formula, symmetry, case, method, remark, volume [Å³ per atom], measured
C31H19N3, #9, -0.5% (001) biaxial strain, r2SCAN+D3(BJ), doubtful: the cell isn't fully relaxed, 9.9, "unstrained C31H19N3 (Cc): volume 10.31 Å³/atom (102 K, diffraction)"
Mo3GeSi5, #107, -, PET-OMAD-S (machine-learned potential), -, 13.5, -
In4AlN4As, #160, under uniaxial strain of +1.2% in the [0001] direction, SG4, -, 16.3, -
MnSi2, #123, -, PBEsol, -, 13.0, -
ordered InAs0.2Sb0.8, #160, -, PBEsol, -, 33.4, -
Nb2PtNi, #11, -, PET-OMat-S (machine-learned potential), -, 15.6, -
YOs2GeP, #107, -, HISS, -, 16.4, -
SOCl2, #14, P = 4 GPa, SevenNet-0+D3(BJ) (machine-learned potential), -, 17.2, -
Co3Ni, Pmmn, -, SevenNet-l3i5 (machine-learned potential), -, 10.8, -
C16H4F6P2S2, #2, -, r2SCAN+D3(BJ), -, 12.3, -
A15 Cr3Ir, -, -, rMS-RPBEl, -, 12.1, volume 12.85 Å³/atom (diffraction)
ordered Sn0.25Ge0.5Si0.25C, #39, -, HSE06, -, 12.3, -
ReCl6, #162, -, r2SCAN+rVV10, -, 23.6, -
Sc4As3N, #221, -, r2SCAN, -, 18.5, -
Cs2PbF2I4, #139, -, PBEsol, -, 39.6, -
AgCu2Al3In, #38, -, HSEsol, -, 15.8, -
MgCd2HgS4, I-42m, -0.8% uniaxial strain along [100], vdW-DF3-opt2, -, 24.7, -
RhIn3, Pnma, at 4 GPa, PET-MAD-S 1.6 (machine-learned potential), -, 19.8, -
LiTaIrAl, #216, -, LDA, -, 13.9, -
C4H6I2N2Zn, #63, -, rVV10, -, 16.8, "volume 17.37 Å³/atom (220 K, diffraction)"
Fe4PtCo3, #12, -, PBEsol, -, 11.5, -
Pb3Ni2O5, #65, -, r2SCAN+rVV10, -, 14.2, -
BaLaPt4, #216, -, r2SCAN, -, 20.5, -
ordered In0.625Ga0.375Te0.5Se0.5, #156, P = 4 GPa, r2SCAN+D3(BJ), -, 27.5, -